Crystal, Symmetry, Case, Theory, Remark, Result, observed
Co2Al6B4O17, "Cm, No. 8", -, PBE+U, -, lattice parameter along the a axis 14.99 angstrom; b lattice parameter 5.707 angstrom; c lattice constant 10.75 angstrom; angle between the a and c axes of the conventional cell 134.2 deg, -
YHF, "F-43m, No. 216", at p = 8 GPa, MACE-MPA-0 (machine-learned potential), without LO-TO splitting, highest Γ-point phonon frequency 947 1/cm, -
In2Ga intermetallic, "Fmmm, No. 69", "chemically ordered, Fmm2", GGA-PBEsol, -, density of electronic states g(E) within roughly 0.4 eV on either side of the Fermi level 0.426 states/eV per atom; energy relative to the Fmmm ordering 0.012 meV per atom, -
MnNi3 intermetallic, "P-6m2, No. 187", -, GGA-PBE, -, magnetic moment per atom 0.00 μB/atom, "MnNi3 (Cu3Au type, Pm-3m): saturation moment per atom = 1.1 μB (0 K, ordered)"
SrHF, F-43m, +1.5% biaxial strain in the (001) plane, GGA-PBEsol, -, lowest ω_opt(Γ) (< 0 if imaginary) 211.2 1/cm; mean electronic dielectric constant ε_∞ 2.814, -
ScTaO4 (scandium tantalum oxide), "Cmmm, No. 65", -, MACE-MPA-0 (machine-learned potential), -, lowest ω_opt(Γ) (< 0 if imaginary) 16.21 1/cm, -
Hf4PtSi3 (hafnium platinum silicide), "Pm, No. 6", +3% biaxial strain parallel to (001), PET-OMat-S (machine-learned potential), -, mean atomic volume 18.4 Å³ per atom, -
AsVTe4, "Cmmm, No. 65", at p = 0.5 GPa, MACE-MPA-0 (machine-learned potential), -, mean atomic volume 29.0 Å³ per atom, -
InAlO3 (indium aluminum oxide), "P63/mmc, No. 194", +1% biaxial strain parallel to (10-10), GGA-PBE, doubtful, direction-averaged hole mass m_h (harmonic mean) 1.509 m_e, -
Rb3ScCl6 (rubidium scandium chloride), "Fm-3m, No. 225", -, BLYP, doubtful, CBM effective mass 2.95 m_e, -
Fe2O3 (iron oxide), "R-3c, No. 167", uniaxially strained by +0.5% along [1-100], CHGNet 0.3.0 (machine-learned potential), -, mean atomic volume 10.7 Å³ per atom, unstrained Fe2O3 (R-3c): volume = 10.06 Å³/atom (diffraction)
HfPdSi (hafnium palladium silicide), "Pnma, No. 62", -, PET-MAD-S 1.6 (machine-learned potential), -, mean atomic volume 16.0 Å³ per atom, volume = 16.05 Å³/atom (diffraction)
cubic LaTiO3, "Pm-3m, No. 221", "+2.4% biaxial strain in (001), no Poisson relaxation", WC, -, density of electronic states g(E) within roughly 0.2 eV on either side of the Fermi level 0.424 states/eV per atom; strain energy 19.61 meV per atom; mean in-plane stress (negative in compression) 10.04 GPa, -
Hf2ZrSiO8, "P2, No. 3", -, GGA-PBE, -, E_form -3.20 eV/atom, -
SrPtSb (strontium platinum antimonide), "P-6m2, No. 187", "+1.5% biaxial strain in (0001), no Poisson relaxation", GGA-PBE, -, lowest ω_opt(Γ) (< 0 if imaginary) 67.61 1/cm, -
CaSnZr2O6 (calcium tin zirconium oxide), "Pmm2, No. 25", -, MACE-MPA-0 (machine-learned potential), doubtful: it relaxed to a cell whose proportions differ from the given one's by over 8%, lowest ω_opt(Γ) (< 0 if imaginary) 66.12 1/cm, -